First-principles data

CoNi3 (R-3m) by PBEsol => longitudinal speed of sound in a polycrystal 6.425 km/s, transverse speed of sound in a polycrystal 3.496 km/s, elastic Debye temperature 532.0 K
tetragonal Co2 Fe6 Ni1 Pd3 (No. 99) by MACE-MPA-0 (machine-learned potential) => elastic constant C44 105.0 GPa, Poisson's ratio (Hill average) 0.325
orthorhombic Ag4 Sc1 Y1 (100) (No. 65), 10.2 Å film by r2SCAN+rVV10 => work function 3.89 eV
rhombohedral Ge2 O6 Sn1 Zn1 (No. 146), neutral fluorine at an interstitial site, 40-atom cell by r2SCAN => density of states within about 0.4 eV of the Fermi level 0.042 states/eV per atom
tetragonal Al4 Hf1 Ni2 Zn1 (No. 139), tantalum-for-hafnium substitution, 1 in 4 by r2SCAN => density of states within about 0.4 eV of the Fermi level 0.346 states/eV per atom
rhombohedral Ca1 Hf4 S8 (No. 166), tungsten-for-hafnium substitution (site 1 of 2), 1 in 8 by OFR2 (remark: doubtful: it includes the strain energy of another functional's geometry) => substitution energy 3.60 eV
trigonal Al3 In1 N2 P2 (No. 156), silicon-for-aluminum substitution (site 2 of 3), 1 in 12 by TM => density of states within about 0.4 eV of the Fermi level 0.192 states/eV per atom
monoclinic B2 Ca1 H13 N3 (No. 14), carbon-for-nitrogen substitution (site 3 of 3), 1 in 12 by LDA => net spin moment of the cell 1 μB, largest spin moment on one atom 0.901 μB
monoclinic As2 Ga3 In1 N2 (010) (No. 8), 9.0 Å film by HSE06 => electron affinity 4.39 eV
cubic Cr1 H6 Rb3 (110) (No. 225), 6.2 Å film by HSE06 => ionization potential 4.65 eV
rhombohedral Ni1 O2 Pt1 (No. 166) by PET-OMat-S (machine-learned potential) (remark: not the ground state) => volume 11.2 Å³ per atom
antifluorite Li2S (Fm-3m) by SevenNet-l3i5 (machine-learned potential) => volume 15.6 Å³ per atom [measured: volume = 15.62 Å³/atom (diffraction)]